Calculated properties

* HfTiC2 (space group R-3m), neutral H interstitial, 28-atom cell: DFT (PBE) largest shift of a host atom 0.105 Å
* TaNbCN (space group P3m1), (11-20) surface, 7.5 Å film: r2SCAN meta-GGA density of states within about 0.2 eV of the Fermi level 0.523 states/eV per atom
* NiAs-type BiNi(11-20) slab, 8.2 Å slab: DFT (PBEsol) work function 4.37 eV
* ordered Mg<sub>0.75</sub>Cd<sub>0.25</sub>, slab model of the (111) surface, ≈13 Å thick, Cd → Li substitution at the outermost Cd sites: DFT (PBEsol) (remark: doubtful) density of states within about 0.2 eV of the Fermi level 0.515 states/eV per atom
* TiAsI (space group P3m1), sheet, 1 layer: HSEsol (remark: doubtful) electron affinity 4.62 eV
* Ti<sub>4</sub>HfPb<sub>5</sub>O<sub>15</sub> (space group Cm, #8), neutral Ti vacancy defect (site 2 of 4), 25-site supercell, all Δμ = 0 relative to the elemental phases: DFT (PBEsol) defect formation energy 11.59 eV
* pyrite-type PtAs<sub>2</sub>, Co-for-Pt substitution, on 1 of 8 sublattice sites: LAK (remark: doubtful: it includes the strain energy of another functional's geometry) substitution energy 1.71 eV
* PbSbS<sub>2</sub>Br (space group C2/m, #12), As-for-S substitution (4-fold site), on 1 of 12 sublattice sites: r²SCAN+rVV10 (remark: doubtful) substitution energy 1.65 eV
* Al (space group Fm-3m): MACE-MPA-0 (machine-learned potential) volume 16.5 Å³ per atom [experimental value: volume = 16.41 Å³/atom (diffraction)]
* PbSb2O3S3 (space group Cm): HSE06@PBE computed widest gap near the Fermi level 2.803 eV, computed gap between filled and empty levels 2.803 eV
* C (space group Ia-3): MEAM (force field) volume 5.4 Å³ per atom [experimental value: C (Fd-3m): volume = 5.67 Å³/atom (293 K, diffraction)]
* PtGe4 (space group P4/nbm), (100) surface, 12.0 Å film: rev-vdW-DF2 work function 4.63 eV
* Mo<sub>3</sub>S<sub>4</sub>SeTe (space group Cm, #8), atomically thin sheet, 1-layer-thick film: HSEsol (remark: doubtful) electron affinity 3.72 eV
* TiSr<sub>2</sub>O<sub>4</sub> (space group Fmmm, #69), neutral Sr vacancy defect, biaxially strained by -2% in the (110) plane (ordered-cell indices), supercell of 35 atoms, chemical potentials of the pure elements: PET-OMat-S (machine-learned potential) defect formation energy 7.63 eV
* Ta<sub>2</sub>CSe (space group Imm2, #44): LDA+SOC density of states within about 0.2 eV of the Fermi level 0.176 states/eV per atom, mean Fermi velocity 3.203 10⁵ m/s
* ZrGeSi4N8 (space group C2/m): PET-OMAD-S (machine-learned potential) volume 9.5 Å³ per atom
* Ta<sub>2</sub>YLa<sub>5</sub>O<sub>14</sub> (space group C2/m, #12): r2SCAN meta-GGA volume 14.7 Å³ per atom
* GaGe<sub>2</sub>SbTe<sub>5</sub> (space group P3m1, #156), neutral Sb on the Ge site (site 1 of 2), 36-site supercell: rVV10 density of states within about 0.4 eV of the Fermi level 0.359 states/eV per atom
* ZrHfSSe<sub>3</sub> (space group P3m1, #156), neutral Zr on the Se site (site 2 of 3), 24-site supercell: DFT-LDA (remark: doubtful) net spin moment of the cell 0.000 μB, largest spin moment on one atom 0.000 μB
* ZrHf<sub>2</sub>SiO<sub>8</sub> (space group I-4, #82): PBE0 (remark: doubtful: it includes the strain energy of another functional's geometry) energy of mixing from HfSiO4 and HfZrO4 in the I41/a structure 1.102 meV/atom
* Zr3MoC4 (space group C2/m): DFT (PBEsol) lattice constant a 10.72 Å, lattice constant b 3.229 Å, lattice constant c 5.586 Å, density 7.284 g/cm³, mean distance to the nearest neighbour 2.247 Å, β of the conventional cell 100.0 °
* Nb<sub>2</sub>CN (space group Pmm2, #25), neutral H interstitial, 32-site supercell: DFT (PBE) largest shift of a host atom 0.049 Å
* B20 RuSi(001) slab, 9.5 Å slab: DFT (PBE) surface energy 2.11 J/m²
* CrBr<sub>3</sub>, atomically thin sheet: r2SCAN meta-GGA electron affinity 4.56 eV
* Sc<sub>2</sub>YLaO<sub>6</sub>(010) slab (space group Cm, #8), 3.4 Å slab: DFT-LDA computed smallest direct gap 2.900 eV
* MoSeTe (space group C2/m, #12): PBE+D3(BJ) volume 22.0 Å³ per atom
* CsCl-type MgPd (space group Pm-3m): MACE-MPA-0 (machine-learned potential) volume 16.1 Å³ per atom [experimental value: volume = 15.19 Å³/atom (diffraction)]
* In2GaAs3 (space group I-4m2), (100) surface, 4.2 Å film: rev-vdW-DF2 ionization potential 5.14 eV
* Ti<sub>3</sub>PbO<sub>8</sub> (space group Cmmm, #65), In-for-Pb substitution, on 1 of 4 sublattice sites: r²SCAN+rVV10 computed widest gap near the Fermi level 1.520 eV, computed gap between filled and empty levels 0.000 eV
* GaLaSrO<sub>4</sub> (space group I4mm, #107), neutral Sr on the La site, 35-site supercell: DFT (PBEsol) mean outward shift of the defect site's first shell of neighbours 0.077 Å, largest shift of a host atom 0.153 Å
* Co2FeAl (space group P4/mmm): DFT (PBE) lowest optical phonon at the zone centre (negative if imaginary) 204.0 cm⁻¹
* SnTiSe<sub>4</sub>(110) slab (space group Imma, #74), 5.2 Å slab: DFT (PBE) ionization potential 5.50 eV